Task: estimate the DFT (r2SCAN) result for tetragonal Sc₇GaN₇ (No. 123).
Answer: bulk modulus B0 171 GPa

Task: estimate the DFT (r2SCAN) result for orthorhombic ZrO₂ (No. 60).
Answer: enthalpy of formation -3.7 eV atom⁻¹
Measurements on ZrO2 (α, P21/c) find a formation enthalpy of -1097.5 kJ/mol (298 K).

Q: What does DFT (r2SCAN) give for Pt5Zn3 (Cmmm)?
A: The density is 16.75 g/cc, the cohesive energy Ec is 4.60 eV atom⁻¹ and the density of states at the Fermi level is 0.522 per eV per atom.

Task: estimate the hybrid DFT (HSE06) result for cubic ordered CsIn₀.₅Al₀.₅F₃ (No. 225).
Answer: magnetic moment 0.0 μB/atom

Task: estimate the DFT (LDA) result for Ca2IrN (Cmcm).
Answer: density 6.67 g/cc, ΔE vs. competing phases 330 meV/atom and density of states at the Fermi level 0.35 per eV per atom

Task: estimate the DFT (r2SCAN) result for RbPbBiTeO6 (Pmn21).
Answer: density 7.83 g/cc and cohesive energy Ec 3.88 eV atom⁻¹

Task: estimate the r²SCAN+rVV10 result for rhombohedral Sc₇MoBr₁₂ (No. 148).
Answer: mean atomic volume 27 Å³ per atom

Task: estimate the DFT (r2SCAN) result for the (103) surface of Sc3Sb2Se (Immm).
Answer: specific surface energy 0.5 J/m^2

Task: estimate the r²SCAN+U+rVV10 result for triclinic CuS₄O₁₃ (No. 2).
Answer: G-modulus 12 GPa and elastic modulus (E) 30 GPa

Q: What does DFT (r2SCAN) give for the (110) face of tetragonal Ti₃AlGeSi₄ (No. 141)?
A: The specific surface energy is 1.7 J/m^2.

Task: estimate the DFT (r2SCAN) result for the (100) face of orthorhombic HfW₂N₄ (No. 60) (remark: may be polar).
Answer: specific surface energy 4.0 J/m^2

Task: estimate the DFT (r2SCAN) result for NbRh4Ga3 (P21/m).
Answer: G-modulus 73 GPa and elastic modulus (E) 197 GPa

Q: What does hybrid DFT (HSE06) give for alpha-PbO2-type SnO2 (Pbcn)?
A: The mean atomic volume is 12 Å³ per atom.
In the lab, SnO2 (P42/mnm) shows a volume of 11.92 Å³/atom (diffraction).

Task: estimate the DFT (r2SCAN) result for tetragonal FeNi₁₁Al₄ (No. 139).
Answer: bulk modulus B0 198 GPa

Q: What does DFT (r2SCAN) give for the (150) surface of LuNi (Cmcm) (no spin)?
A: The specific surface energy is 1.4 J/m^2.

Task: estimate the r²SCAN+D4 result for trigonal CdGe₂I₂Br₄ (No. 164).
Answer: Wulff-shape surface energy Σγ_hkl A_hkl/ΣA_hkl 0.14 J/m^2, Wulff area ratio A_{hkl}/A_total for the dominant form 36 %, degree of flatness of the equilibrium particle shape 1.87, elongation ratio of the Wulff shape 1, sphericity of the Wulff shape 0.89 and formation energy of a 5 nm nanoparticle -0.593 eV atom⁻¹

Task: estimate the hybrid DFT (HSE06) result for GaRhSe3 (R3m).
Answer: calculated band-gap energy 1.4 eV

Q: What does r²SCAN+rVV10 give for La (P4132)?
A: The Wulff-shape surface energy Σγ_hkl A_hkl/ΣA_hkl is 0.85 J/m^2, the Wulff area ratio A_{hkl}/A_total for the dominant form is 56 %, the degree of flatness of the equilibrium particle shape is 1, the elongation ratio of the Wulff shape is 1 and the formation energy of a 5 nm nanoparticle is 0.312 eV atom⁻¹.

Task: estimate the DFT (r2SCAN) result for the (110) face of tetragonal ScFe₄Co₃ (No. 123).
Answer: specific surface energy 2.1 J/m^2

Task: estimate the r²SCAN+D4 result for monoclinic Lu₂Hf₃S₉ (No. 12).
Answer: enthalpy of formation -2.0 eV atom⁻¹

Task: estimate the DFT (r2SCAN) result for cubic Rb₂VPN₄ (No. 216).
Answer: magnetic moment 0.0 μB/atom

Task: estimate the DFT (r2SCAN) result for BaAl3Si (P4/nmm).
Answer: γ (most stable face and termination) 0.52 J/m^2 and work function Φ for the most stable facet and termination 1.80 eV

Q: What does DFT (r2SCAN) give for monoclinic SrSi₄O₉ (No. 5)?
A: The mean atomic volume is 14 Å³ per atom.

Q: What does DFT-PBEsol give for the (210) face of Cr3Si-type Mo₃Sn?
A: The work function Φ is 4.4 eV.